Calculated properties

Q: What does DFT-PBEsol give for low quartz (SiO2) (+1.2% shear, axes [11-20] and [0001])?
A: The calculated band-gap energy is 5.69 eV.
Experiment gives unstrained SiO2 (quartz, P3121) a band gap of 9.0 eV (approximate).

Q: What does hybrid DFT (HSE06) give for CrBiSe2 (R-3m, rhombohedral)?
A: The calculated band-gap energy is 0.00 eV.

Q: What does hybrid DFT (HSE06) give for La2TaNbO8 (C2, monoclinic) (under biaxial strain of +1.6% in the (100) plane)?
A: The calculated band-gap energy is 5.55 eV.

Task: estimate the DFT-PBEsol result for ScAgZrSe4 (Imma, orthorhombic).
Answer: calculated band-gap energy 0.00 eV

Q: What does MN15-L give for Mg2VO3 (P-3m1, trigonal) (remark: doubtful: a missing or small moment may come from starting with too little spin, or none)?
A: The calculated band-gap energy is 0.00 eV.

Task: estimate the MS1 result for LiNi4Sb2 (R-3m, rhombohedral).
Answer: calculated band-gap energy 0.00 eV

Task: estimate the HSE06@PBE result for anti-K2NiF4-type K4OBr2 (+2% axial strain in the [110] direction).
Answer: calculated band-gap energy 2.48 eV

Task: estimate the hybrid DFT (HSE06) result for VSiSe (P4/nmm, tetragonal) (same cell size and shape as NbSiSe).
Answer: calculated band-gap energy 0.00 eV

Q: What does DFT (r2SCAN) give for RhPdO2 (R-3m)?
A: The calculated band-gap energy is 0.00 eV.
As measured, it has a band gap of 0 eV (metallic, no gap).

Task: estimate the DFT (r2SCAN) result for MgZnSe2 (P3m1, trigonal).
Answer: calculated band-gap energy 2.25 eV

Q: What does DFT (LDA) give for Nb2AuAl3 (R-3m, rhombohedral)?
A: The calculated band-gap energy is 0.00 eV.

Q: What does DFT-PBEsol give for CoPd2Zn (P4mm) (+0.75% biaxial strain in the (001) plane)?
A: The calculated band-gap energy is 0.00 eV.

Task: estimate the HISS result for YRuPO (P4/nmm, tetragonal) (under biaxial strain of -1% in the (001) plane).
Answer: calculated band-gap energy 0.00 eV

Task: estimate the r2SCAN+D3(BJ) result for Ga2AlN2Sb (P63mc, hexagonal) (pressurized to 1 GPa).
Answer: calculated band-gap energy 0.00 eV

Q: What does DFT (LDA) give for HfMoSn2S8 (C2/m) (+1.6% biaxial strain in the (001) plane)?
A: The calculated band-gap energy is 0.00 eV.

Q: What does r2SCANh give for Ca4TiN4 (P-1)?
A: The calculated band-gap energy is 2.49 eV.